DFT results

| formula | space group | case | method | remark | result | experimental value |
|---|---|---|---|---|---|---|
| trigonal WMoSeTe₃ | P3m1 | substitutional bromine on the tellurium site (Br_Te) (site 3 of 3), 1-in-12 replacement | PBE | doubtful: it includes the strain energy of another functional's geometry | substitution energy 0.12 eV | - |
| hexagonal TaNbTiN₃ | P6̄m2 | - | rSCAN | - | near-Fermi-level density of states (DOS, window half-width ≈ 0.4 eV) 0.349 states/eV per atom | - |
| monoclinic As₄S₃Se₃ | Cm | nanosheet, 2 layers thick | PBE+D3(BJ) | - | average distance from each atom to its closest neighbor 2.431 angstrom; thickness between the outermost atoms 12.19 angstrom; average layer spacing d_avg 6.515 angstrom | - |
| trigonal Ti₆V₃WSi₆ | P312 | - | r²SCAN | - | crystallographic density D_x 5.684 g/cc; average distance from each atom to its closest neighbor 2.525 angstrom; cell length a 7.334 angstrom; c 4.969 angstrom; mean interatomic distance between vanadium and its 8 nearest neighbouring atoms 2.539 angstrom; mean interatomic distance between tungsten and its 8 nearest neighbouring atoms 2.571 angstrom | - |
| rock-salt NbC | Fm3̄m | (110) surface plane, t_film = 14.3 Å | MACE-MPA-0 (machine-learned potential) | - | E_surf 2.44 J m⁻² | NbC (Fm-3m): mean surface energy 2.35 J/m² |
| CoFe | Cmmm | - | MEAM (force field) | - | V/N 11.4 Å3/atom | CoFe (Pm-3m): volume 11.66 Å³/atom (diffraction) |
| Si2CGe | Cm | (010) surface, 6.9 Å film | PBE | doubtful: it includes the strain energy of another functional's geometry | E_surf 0.65 J m⁻² | - |
| cubic antiperovskite Na₃OCl | - | substitutional selenium on the chlorine site (Se_Cl), 1-in-8 replacement | PBEsol | - | substitution energy 2.42 eV | - |
| TiSnSe4 | - | Sb substituting for Sn in a sheet, 25% Sb | r²SCAN | - | electron work function 5.78 eV | - |
| trigonal In₃GaSe₄ | P3m1 | substitutional germanium on the indium site (Ge_In) (site 2 of 3), doped with 8.33% germanium | PBEsol | doubtful: the moment doesn't fit the electron count, so bands are partly filled on this k-mesh | total spin moment per cell 0.556 μB; largest local magnetic moment (spin contribution) 0.075 μB | - |
| monoclinic PtPdSe₄ | P2₁/c | (010) surface plane, t_film = 11.6 Å | revPBE | doubtful: it includes the strain energy of another functional's geometry | E_surf 0.60 J m⁻² | - |
| CuGaS2 | Pmn21 | - | PET-MAD-S 1.6 (machine-learned potential) | without LO-TO splitting | top zone-centre optical mode 411 cm^-1 | CuGaS2 (chalcopyrite, I-42d): highest zone-centre phonon 372 cm⁻¹ (Raman spectroscopy) |
| tetragonal GeSi₂C₂Sn | I4̄m2 | substitutional bismuth on the tin site (Bi_Sn), 1-in-5 replacement | PBE | - | substitution energy 2.15 eV | - |
| monoclinic BiSbSeTe₂ | Pm | nanosheet, 2 layers thick | r²SCAN+D3(BJ) | - | m_e* 0.14 m_e | - |
| monoclinic FeMoSi₂ | P2₁ | - | PET-OMat-S (machine-learned potential) | - | bulk elastic modulus 191 GPa | - |
| hexagonal-diamond Ge | P63/mmc | (10-10) surface, 3.5 Å film, hydrogen-capped | PBEsol | - | VBM depth below vacuum 4.80 eV | - |
| rhombohedral Mg₂Pt₃O₈ | R3̄m | substitutional bismuth on the magnesium site (Bi_Mg), 1-in-4 replacement | PBEsol | - | substitution energy 4.21 eV | - |
| tetragonal NaYAgIn | P4mm | - | PET-OMat-S (machine-learned potential) | - | bulk elastic modulus 19 GPa | - |
| orthorhombic Al₃NP₂ | C222 | - | HSE06 | - | calculated width of the largest electronic gap close to E_F 0.780 eV; calculated HOMO-LUMO gap 0.780 eV | - |
| trigonal Al₆P₂NAs₃ | P31m | - | GFN1-xTB (tight binding) | - | V/N 19.6 Å3/atom | - |
| monoclinic Ga₂AlP₃ | Cc | - | PBEsol | - | V/N 20.2 Å3/atom | - |
| vacancy-ordered double perovskite Cs₂PtBr₆ | - | - | PBEsol | - | V/N 33.3 Å3/atom | - |
| CsScBr2Cl | Cmmm | under +2.25% of biaxial strain in the (110) plane | PBE | - | near-Fermi-level density of states (DOS, window half-width ≈ 0.4 eV) 0.562 states/eV per atom | - |
| KCaCO3F | P-6m2 | (11-20) surface, 10.2 Å film | MACE-MPA-0 (machine-learned potential) | - | E_surf 0.44 J m⁻² | - |
| CsRbLiInCl6 | F-43m | - | GW (G₀W₀@PBE) | - | calculated band-gap energy 5.38 eV | - |
| monoclinic Hf₂S₃Se | Cm | - | LDA | - | directionally averaged hole effective mass (harmonic mean) 0.370 m_e | - |
| SnO | - | substitutional fluorine on the oxygen site (F_O) in a sheet, doped with 25% fluorine | PBEsol | - | electron work function 3.07 eV | - |
| rhombohedral Li₂ClI | R3̄m | (112̄0) surface plane, t_film = 4.0 Å | RPBE | - | E_surf 0.08 J m⁻² | - |
| orthorhombic RuB₂ | - | (100) surface plane, t_film = 5.7 Å | PBEsol | - | E_surf 2.88 J m⁻² | - |
| monoclinic K₂Na₅AgSe₄ | Cm | - | SevenNet-0 (machine-learned potential) | doubtful: the cell and its end members may not have kept one structure | energy of mixing ΔE_mix (reference states: KAg₃Se₂ and KNa₃Se₂, both in space group C2/m) -35.09 meV/atom | - |
| orthorhombic Ga₂AlSb₃ | Imm2 | (100) surface plane, t_film = 4.4 Å | PBE | - | E_vac − E_CBM 3.85 eV | - |
| B4 MgO | - | (112̄0) surface plane, t_film = 9.9 Å | PBEsol | - | E_vac − E_CBM 2.58 eV | MgO (Fm-3m): electron affinity 1 eV |